DFT results

DFT (PBEsol) run on trigonal MoVTa2C2 [P3m1] finished: bulk modulus K = 262 GPa
DFT (PBEsol) run on rock-salt SrS [Fm-3m], -0.75% biaxial strain in the (001) plane finished: cell volume per atom = 26.2 Å³ per atom; vs measured: unstrained SrS (Fm-3m): volume 27.26 Å³/atom (diffraction)
PET-OMAD-S (machine-learned potential) run on gamma-VH2 [Fm-3m] finished: vL (polycrystal) = 6.779 km s⁻¹, speed of sound (shear waves, polycrystal) = 2.971 km s⁻¹, Debye temperature ΘD from the average sound velocity = 549.3 K
r2SCAN meta-GGA run on rock-salt hafnium nitride finished: cell volume per atom = 11.6 Å³ per atom; vs measured: volume 11.53 Å³/atom (diffraction)